We ran HSE on HgMg4S5 (I-4) (+4.5% uniaxial strain along [110], other dimensions held) and found that its calculated E_gap is 3.2 eV. We ran rVV10 on monoclinic CH4N2S (P2_1/c) and found that its calculated E_gap is 4.1 eV. When hexagonal BaRh3Cd2 (P6/mmm) is calculated with HSE, the calculated E_gap is 0.0 eV. When monoclinic Ca2Y3TiO8 (Cm) is calculated with PBEsol+DMFT, the calculated E_gap is 0.3 eV. We ran GGA-PBEsol on rhombohedral In3Al4P4Sb3 (R3m) and found that its calculated E_gap is 0.0 eV. When rhombohedral PbS (R3m) is calculated with rVV10, the calculated E_gap is 1.4 eV. When PbS (Fm-3m) is measured, the band gap is 0.41 eV (bulk). When orthorhombic ZnSiP2 (Pna2_1) (+1.5% uniaxial strain parallel to [100]) is calculated with r2SCANh, the calculated E_gap is 2.3 eV. In the lab, unstrained ZnSiP2 (I-42d) shows a band gap of 2.13 eV (77 K, pseudodirect or indirect, weak, E perpendicular to c, possibly defect-related, absorption). We ran r2SCAN+D3(BJ) on triclinic ordered TiPtS3Te0.5Se0.5 (P1) and found that its calculated E_gap is 0.3 eV. When monoclinic C9H6CrO3 (P2_1/m) (2 GPa) is calculated with DD-RSH-CAM, the calculated E_gap is 5.8 eV. We ran BEEF-vdW on cubic In4Sn4Bi3Sb (P-43m) and found that its calculated E_gap is 0.0 eV. When monoclinic ordered Cd0.5Hg0.25Zn0.25S (Pm) (Pm ordered phase, 62% dissimilar pairs) is calculated with GGA-PBEsol, the calculated E_gap is 0.7 eV. We ran HSE06+D3(BJ) on monoclinic VSn2Se6 (C2/m) (+1% uniaxial strain parallel to [010]) and found that its calculated E_gap is 0.0 eV. We ran PBEsol+DMFT on MnB4 (Immm) and found that its calculated E_gap is 0.0 eV. We ran WC on monoclinic Zr2S3 (C2/m) and found that its calculated E_gap is 0.0 eV. When ScAgO2 (P3m1) is calculated with DD-RSH-CAM+SOC, the calculated E_gap is 3.9 eV. When ScAgO2 (R-3m) is measured, the optical gap is 3.8 eV (powder, diffuse reflectance). We ran HSE on rhombohedral SrAl2As2 (R-3m) and found that its calculated E_gap is 0.6 eV. We ran RS-DDH on C3H12GaN (R3m) and found that its calculated E_gap is 8.7 eV. We ran GGA-PBEsol on monoclinic PbTiAs2O8 (C2/m) and found that its calculated E_gap is 2.1 eV. When trigonal Co6N (P-31m) (nonmagnetic calculation) is calculated with WC, the calculated E_gap is 0.0 eV. We ran HSE on CrCu2ZnN (P4/mmm) (-4.5% biaxial strain in the (001) plane, other dimensions held) and found that its calculated E_gap is 0.0 eV. We ran vdW-DF-C09 on trigonal SnPt2S3Se3 (P3m1) and found that its calculated E_gap is 0.2 eV. We ran sX-LDA on tetragonal GeHfO3 (P4mm) and found that its calculated E_gap is 2.2 eV. We ran r2SCAN+rVV10 on trigonal Y2CI2 (P-3m1) and found that its calculated E_gap is 0.8 eV. We ran HSEsol+SOC on Rh3P2 (P-4m2) and found that its calculated E_gap is 0.0 eV.